Calculations on a tetragonal Ga2Pt2Y(100) slab in I4/mmm (8.3 Å thick film) with PBE yield a surface energy per unit area of 1.26 J m⁻².
With PBEsol, we obtain for N-site C (C_N) in cubic Al3GaN4 in P-43m (C doping level: 25%) a M_tot per cell of 0.991 Bohr magnetons and a max. atomic spin moment ms of 0.293 Bohr magnetons.
Calculations on cubic HgCdV12Ge2 in Fm-3 with PBEsol yield an excess enthalpy over a mechanical mixture of Pm-3 V6HgGe and Pm-3 V6CdGe of -2.111 meV atom⁻¹.
Calculations on rhombohedral Ga5In2P7 in R3m with GFN1-xTB (tight binding) yield an elastic stiffness constant C44 of 31.45 GPa.
Calculations on neutral Cu on the In site (Cu_In) in trigonal InCu2ScO4 in P-3m1 (32-atom simulation cell, -1% equibiaxial strain parallel to (0001)) with r2SCAN yield a M_tot per cell of 1.997 Bohr magnetons and a max. atomic spin moment ms of 0.858 Bohr magnetons.
Calculations on Ti-site Mg (Mg_Ti) in trigonal WTiC in P3m1 (1 out of 9) with r2SCAN yield a ΔE_sub of 2.59 eV.
Calculations on monoclinic Nb3Ga3N8 in Pm with PBE yield a cell volume per atom of 14.3 Å³/atom.
Calculations on the (100) surface of CsCNS in Pnma (7.9 Å film) with PBE0@PBE yield an IP of 6.56 eV.
With rev-vdW-DF2, we obtain for neutral Ta on the W site (Ta_W) in hexagonal WTaTe4 in P-6m2 (vs. pure elements, 24 atoms/cell) a formation energy of -0.79 eV.
Calculations on a neutral vacant Ti site (Va_Ti) in CsCl-type ZnTi (Zn-rich limit, 32-atom supercell) with PBEsol yield a formation energy of 1.58 eV.
With PBEsol, we obtain for tetragonal GaNO4 in I-4 a cell length a of 4.535 Å, a c-axis length of 6.460 Å, a ρ of 3.693 g/cm^3, a mean nearest-neighbour distance of 1.460 Å and a shortest interatomic contact of 1.378 Å.
With PBEsol, we obtain for orthorhombic Mg3CdSeTeS2 in Pmm2 a polycrystalline transverse sound velocity of 2.054 km/s and a θD from the mean sound velocity of 231.4 K.
With PBEsol, we obtain for an orthorhombic Ta3N5(001) slab in Cmcm (10.2 Å thick film) a calculated min. direct gap of 1.329 eV.
With PBE, we obtain for a trigonal AlGa2As3(11-20) slab in P3m1 (4.1 Å thick film) an IP of 5.37 eV.
With r2SCAN, we obtain for a (001) film of FeB (about 8 Å thick) a net magnetic moment μ of 1.03 μB per atom.
Calculations on a neutral Pa interstitial in Pa3Sb4 in I-43d (28-atom cell, Sb-rich) with r2SCAN yield a formation energy of 5.07 eV.
With PBE, we obtain for tetragonal Pt4Ir in I4/m an enthalpy of formation of 0.05 eV per atom.
Calculations on a neutral Au vacancy in purple plague (AuAl2) in Fm-3m (24-atom cell) with r2SCAN yield an average outward movement of the atoms coordinating the defect site of -0.092 Å and a max. displacement of host atoms of 0.092 Å.
With r2SCAN, we obtain for neutral interstitial N (N_i) in rhombohedral CrAl3Cd2S8 in R-3m (vs. pure elements, 28 atoms/cell) a formation energy of 2.75 eV.
With SevenNet-l3i5 (machine-learned potential), we obtain for orthorhombic Bi2Na2Se3S in Imm2 an enthalpy of formation of -0.71 eV per atom.
With LAK, we obtain for an ultrathin sheet of Ga4InAlSe6 (remark: doubtful) an IP of 6.12 eV.
With r2SCAN, we obtain for Co3Ir in Pm-3m (remark: doubtful: it includes the strain energy of another functional's geometry) an enthalpy of formation of 0.06 eV per atom.
Calculations on a tetragonal Fe2KAs2(101) slab in I4/mmm (7.2 Å thick film) with PBE yield a surface energy per unit area of 0.81 J m⁻².
Calculations on a sheet of BiAsSe2Te in R3m (1 layer) with SevenNet-l3i5+D3(BJ) (machine-learned potential) yield a cleaving energy of 0.33 J m⁻².
Calculations on orthorhombic NiPtRu2 in Pmmm with optB88-vdW yield a density of states within about 0.2 eV of the Fermi energy of 1.538 states/eV per atom and a Fermi-surface average of vF of 2.825 10⁵ m/s.
Calculations on a sheet of Sn4TeS5Se2 with PBEsol yield a mean nearest-neighbour distance of 2.619 Å, a vertical distance between the top and bottom atoms of 3.433 Å, a cell length a of 3.711 Å, a b of 12.95 Å, an average distance between S and its 3 nearest neighbours of 2.580 Å and an average distance between Te and its 3 nearest neighbours of 2.906 Å.
With PBEsol, we obtain for hexagonal TiCuNa2S4 in P-6m2 a density of states within about 0.4 eV of the Fermi energy of 0.537 states/eV per atom.
Calculations on orthorhombic MoWS4 in Pmmn with PBE0@PBE yield a calculated min. direct gap of 2.758 eV. When MoWS4 (alloy, P63/mmc) is measured, the smallest direct gap is 1.85 eV (photoluminescence).
Calculations on an orthorhombic FeCo(010) slab in Cmmm (11.9 Å thick film) with MACE-MPA-0 (machine-learned potential) yield a surface energy per unit area of 2.35 J m⁻².
Calculations on a monoclinic TiHfO4(100) slab in P2_1 (9.7 Å thick film) with PET-OMat-S (machine-learned potential) yield a surface energy per unit area of 1.21 J m⁻².
Calculations on monoclinic Pb4TeSe3 in C2/m with GFN1-xTB (tight binding) yield a cell volume per atom of 27.0 Å³/atom.
With RPBE, we obtain for Ni-site Pt (Pt_Ni) (next to 8 Ni and 4 Si) in tetragonal GaNi6Si in P4/mmm (Pt doping level: 8.33%) a M_tot per cell of 1.943 Bohr magnetons and a max. atomic spin moment ms of 0.184 Bohr magnetons.